DFT results

| compound | space group | case | functional | remark | result | experiment |
|---|---|---|---|---|---|---|
| SnTe | Cmcm | - | HSE06+D3(BJ) | - | computed band gap E_g 0.00 eV | SnTe (rock salt, Fm-3m): band gap = 0.18 eV |
| Ge₂Si | Imm2 | under uniaxial strain of -1.5% in the [001] direction | DFT (PBEsol) | - | strain energy 1.570 meV/atom; uniaxial normal stress (compression negative) -1.523 GPa | - |
| AlMoTi | P6₃/mmc | - | MS2 | - | V/N 15.5 Å3/atom | - |
| Ag₂Ni₃Ba | P6/mmm | - | DFT (r2SCAN) | - | density of states within about 0.2 eV of the Fermi energy 0.908 states/eV per atom | - |
| WZr₃SSe₇ | Pm | - | rVV10 | - | V/N 24.3 Å3/atom | - |
| InTa₃ | P4/mmm | - | PET-OMat-S (machine-learned potential) | - | isotropic shear modulus μ (Hill approximation) 54.79 GPa; polycrystalline Young's modulus (Hill) 146.5 GPa; second-order elastic constant C11 193.5 GPa; second-order elastic constant C12 129.4 GPa; second-order elastic constant C13 133.4 GPa; second-order elastic constant C33 170.9 GPa | - |
| Au₃Na₂KSb₂ | R3̄m | - | N12-SX | doubtful: the gap is so narrow that the bands may be inverted | directionally averaged hole effective mass (harmonic mean) 0.141 m₀ | - |
| In₂BaSb | P4mm | - | hybrid DFT (HSE06) | - | incompressibility 30 GPa | - |
| rhombohedral KNbO3 | R3m | - | DFT (r2SCAN) | - | lattice parameter a 5.680 Å; c 6.984 Å; crystal density 4.595 g/cc; average distance from each atom to its closest neighbor 2.067 Å; distance from oxygen to the closest atom in its first coordination shell 1.893 Å; first-shell O bond distance (max.) 2.141 Å | KNbO3 (orthorhombic, Amm2): density = 4.621 g/cm³ (single crystal) |
| SnTe₂ | R3̄m | same cell size and shape as TiTe₂ | HSE06+D3(BJ) | - | lowest optical phonon frequency at Γ (imaginary shown as negative) 84.71 1/cm | - |
| InMg₂Y₃ | P4/mmm | - | DFT (PBEsol) | without LO-TO splitting | highest optical phonon frequency at Γ 228 1/cm | - |
| PbHgCu₂S₂Te₂ | Fmm2 | - | LAK | doubtful: it includes the strain energy of another functional's geometry | E_form -0.18 eV per atom | - |
| Ni₃Hf | Pm3̄m | - | optB88-vdW | - | VRH Poisson's ratio 0.322; aggregate compressional wave velocity V_P 4.964 km/s; polycrystalline shear wave velocity 2.544 km/s; Debye temperature from elastic constants 361.8 K | - |
| ordered GeS₀.₅Se₁.₅ | Cm | -2.4% (001) biaxial strain | rVV10 | - | lowest optical phonon frequency at Γ (imaginary shown as negative) 61.55 1/cm | - |
| Ni3Ge | P63/mmc | - | r2SCAN+rVV10 | - | computed band gap E_g 0.00 eV | - |
| RhKTeSe | R3m | - | r2SCAN+SOC | doubtful: it includes the strain energy of another functional's geometry | mixing enthalpy with respect to R3̄m KRhSe₂ and R3̄m KRhTe₂ 5.140 meV/atom | - |